ScAlGaN3 (space group P3m1, No. 156) was studied in PET-MAD-S 1.6 (machine-learned potential), where its volume per atom equals 9.6 Å3/atom.
Within r²SCAN, gold diantimonide (AuSb2) (space group Pa-3, No. 205) is found to have a volume per atom of 25.4 Å3/atom. Experiment gives it a volume of 24.60 Å³/atom (diffraction).
Within PBEsol, ordered In0.5Ga0.5P (space group P3m1, No. 156) (ε_[0001] = +1.2%, uniaxial) is found to have a volume per atom of 22.8 Å3/atom.
AuSn3 (space group Pm-3m, No. 221) was studied in PBE, where its volume per atom equals 25.0 Å3/atom.
Within PBE, AlB2-type NbB2 (space group P6/mmm) is found to have a volume per atom of 9.3 Å3/atom.
Within PET-OMAD-S (machine-learned potential), ScS (space group P63/mmc) is found to have a volume per atom of 17.4 Å3/atom. Experimentally, ScS (Fm-3m) has a volume of 17.23 Å³/atom (diffraction).
Within PBEsol, VTa2C3 (space group P-3m1, No. 164) is found to have a volume per atom of 10.3 Å3/atom.
Within PBEsol, RuPtAgAl (space group F-43m) is found to have a volume per atom of 14.6 Å3/atom.